Simulation summary

When NbSi$_3$C$_4$ (R3m) is calculated with HSE, the calculated energy band gap is 0.00 eV.
We ran HSE on Nb2Pd4InGa (Pmmm) and found that its calculated energy band gap is 0.00 eV.
We ran DD-PBE0 on LuSF (R-3m) (+1.12% shear strain between [0001] and [11-20]) and found that its calculated energy band gap is 3.84 eV.
We ran MS-PBEl on CuRb$_2$Br$_7$ (I4/mmm) and found that its calculated energy band gap is 0.83 eV.
When Sn$_2$SrRb$_2$S$_4$ (C2/m) is calculated with HSE, the calculated energy band gap is 1.35 eV.
We ran HISS on cubic hafnium(IV) nitride (I$\bar{4}$3d) (-1.2% uniaxial strain along [111]) and found that its calculated energy band gap is 2.43 eV. Measurements on unstrained Hf3N4 (I-43d) find a band gap of 1.8 eV (at an unstated temperature, by x-ray absorption and emission).
When C8H7IO2Ru (P-1) is calculated with DD-RSH-CAM+SOC, the calculated energy band gap is 5.10 eV.
When Mo$_3$WTa$_4$ (C2/m) is calculated with GGA-PBEsol, the calculated energy band gap is 0.00 eV.
When Ti$_2$Sn$_2$CaSr$_2$BaO$_{12}$ (R3m) is calculated with DD-RSH-CAM, the calculated energy band gap is 5.37 eV.
We ran OFR2 on Ag$_2$CoLa$_4$ (C2/m) (at 6 GPa) and found that its calculated energy band gap is 0.00 eV.
When Mo$_2$TaS$_3$Se$_3$ (Cm) is calculated with mBEEF, the calculated energy band gap is 0.00 eV.
We ran HSE on beta-beryllium oxide (+1% biaxial strain in the (100) plane) and found that its calculated energy band gap is 9.04 eV. Experimentally, unstrained BeO (wurtzite, P63mc) has a band gap of 10.6 eV.
We ran MS2 on Hf$_3$S$_4$Te$_2$ (P3m1) and found that its calculated energy band gap is 0.00 eV.
We ran optPBE-vdW on HgPbSeTe (P2/m) and found that its calculated energy band gap is 0.00 eV.
We ran GGA-PBEsol on SnSc$_4$SbTe$_2$ (P2/m) (on the lattice of Sc4SnAsTe2) and found that its calculated energy band gap is 0.00 eV.
We ran HSE on CuCo$_4$Se$_8$ (F$\bar{4}$3m) and found that its calculated energy band gap is 0.00 eV.
We ran evGW0@r2SCAN on 8H-silicon carbide and found that its calculated energy band gap is 2.65 eV. Measurements on SiC (P63mc) find a band gap of 2.86 eV (8H, indirect, exciton gap).
When ZnMg$_4$SSe$_4$ (P1) (-3% uniaxial strain along [001]) is calculated with TASK, the calculated energy band gap is 4.55 eV.
We ran r²SCAN on Mg2MoInO6 (R3) (+2% biaxial strain in the (0001) plane) and found that its calculated energy band gap is 0.00 eV.
When Zn$_2$MgTe$_3$ (I$\bar{4}$m2) is calculated with AM05, the calculated energy band gap is 1.51 eV.
We ran HSE on Pd$_2$Fe$_2$Mn$_3$ (R3m) (on the lattice of Mn3Fe2Co2) and found that its calculated energy band gap is 0.00 eV.
We ran vdW-DF-cx on AlGa$_3$N$_2$As$_2$ (Pm) (+1% biaxial strain in the (001) plane) and found that its calculated energy band gap is 0.00 eV.
When Sn$_2$GaAlBa$_2$H$_2$ (P3m1) is calculated with r²SCAN, the calculated energy band gap is 0.73 eV.
We ran r2SCANh on Al$_2$In$_3$As$_2$Sb$_3$ (R3m) (-3% biaxial strain in the (0001) plane, other dimensions held) and found that its calculated energy band gap is 0.36 eV.
We ran r²SCAN on anatase-type zirconia and found that its calculated energy band gap is 4.48 eV. In experiments on ZrO2 (phase not stated), the band gap is 5.8 eV (indirect).
We ran DFT-LDA on C5H12O4 (I-4) (at 6 GPa) and found that its calculated energy band gap is 5.08 eV.
We ran HSE on ZnHgSnTe$_3$ (I4mm) (at 1 GPa) and found that its calculated energy band gap is 0.00 eV.
We ran PBEsol+SOC on SnTe (I4/mmm) and found that its calculated energy band gap is 0.00 eV. Experimentally, SnTe (Fm-3m) has a band gap of 0.18 eV.
When InAl$_7$P$_8$ (P$\bar{3}$m1) is calculated with r2SCAN+D3(BJ), the calculated energy band gap is 0.00 eV.
When Ir$_6$CrTi (P4/mmm) is calculated with mTASK, the calculated energy band gap is 0.00 eV.
We ran PBE0@PBE on Cd$_4$SSe$_2$Te (Pmm2) (at 2 GPa) and found that its calculated energy band gap is 1.89 eV.
We ran PBE0 on 9R-ZnS (R3m) and found that its calculated energy band gap is 4.10 eV. As measured, ZnS (β, F-43m) has a band gap of 3.6 eV (0 K).